[MEAM (force field)] Cu3Au-type PdCu3, biaxial ε∥ = +2%, (111) plane (remark: without LO-TO splitting): highest Γ-point phonon frequency = 205 cm⁻¹
[r²SCAN] Au [I4/mmm]: mean atomic volume = 18 Å^3/atom [observed: Au (Fm-3m): volume 16.88 Å³/atom (293 K, diffraction)]
[RPBE] Au4In7Bi [Amm2], biaxial ε∥ = +2.4%, (100) plane: average DOS within approximately ±0.4 eV of the Fermi level = 0.383 states/eV per atom, mean biaxial stress (tension positive) = 1.325 GPa
[PBE0@PBE] Pb2SbPO6 [Fm-3m], on the lattice of Ba2SbPO6: calculated E_gap = 3.6 eV
[PBEsol] Rb2O6IBr [R3m], +1% biaxial strain in the (10-10) plane: calculated E_gap = 3.2 eV
[Stillinger-Weber (force field)] Cd2Hg2S3Se [P3m1]: K0 = 62 GPa
[GW (G₀W₀@PBE)] SnSi3C4 [P-43m], +1% uniaxial strain along [111]: calculated direct band gap = 2.418 eV
[LDA] YAl3N4 [P-43m], P = 4 GPa: calculated direct band gap = 3.540 eV
[PBEsol] ordered Hf0.5Zr0.5O2 [Pmmn], biaxial ε∥ = +2%, (001) plane: strain energy per atom = 15.04 meV/atom, mean biaxial stress (tension positive) = 11.09 GPa
[PBE] Na6STeCl2 [C2]: directionally averaged hole effective mass (harmonic mean) = 1.317 m_0
[SCAN] K3NaAu8 [P3m1]: average DOS within approximately ±0.4 eV of the Fermi level = 0.233 states/eV per atom
[LDA] Hf5Co4Ni [P4/mmm], biaxial ε∥ = +1%, (001) plane: total magnetic moment per atom = 0.0 Bohr magnetons per atom
[PBEsol] Ag3Cu5O4 [C2]: directionally averaged hole effective mass (harmonic mean) = 0.435 m_0
[PBE] NaScHf2O6 [I-42m] (remark: doubtful): conduction-band effective mass = 4.45 m_0
[PET-OMat-S (machine-learned potential)] MgTe [P63mc], +3% uniaxial strain parallel to [11-20]: mean atomic volume = 35 Å^3/atom
[PBEsol] SrMnBi2 [I-4m2]: mean atomic volume = 28 Å^3/atom [observed: SrMnBi2 (I4/mmm): volume 30.32 Å³/atom (diffraction)]
[LDA] Nb2O5 [Pmmn], +2.25% biaxial strain in the (010) plane: calculated direct band gap = 2.856 eV [observed: unstrained Nb2O5 (orthorhombic, Pbam): band gap 3.5 eV]
[PBE+D3(BJ)] beta-GaS [P63/mmc]: mean atomic volume = 21 Å^3/atom [observed: volume 21.57 Å³/atom (diffraction)]
[PET-OMat-S (machine-learned potential)] Y2Pt2SiTe [R3m] (remark: without LO-TO splitting): highest Γ-point phonon frequency = 249 cm⁻¹
[PW91] SiO2 [P6222]: calculated E_gap = 5.6 eV [observed: SiO2 (quartz, P3121): band gap 9.0 eV (approximate)]
[PBE] Co3CuGa [P213]: largest local magnetic moment (spin contribution) = 1.390 μB
[PBEsol] TiW2AlCo8 [P3m1]: average DOS within approximately ±0.4 eV of the Fermi level = 1.356 states/eV per atom, spin polarization around the Fermi energy = -5.22 %, largest local magnetic moment (spin contribution) = 0.698 μB
[PBE] RhCo4Ag [P-6], +4.5% biaxial strain in the (10-10) plane, other dimensions held: average DOS within approximately ±0.2 eV of the Fermi level = 1.004 states/eV per atom, spin polarization around the Fermi energy = -70.50 %, largest local magnetic moment (spin contribution) = 1.857 μB, strain energy per atom = 55.39 meV/atom, mean biaxial stress (tension positive) = 13.76 GPa
[PBE0] SbHF2 [P4/mmm]: calculated E_gap = 0.0 eV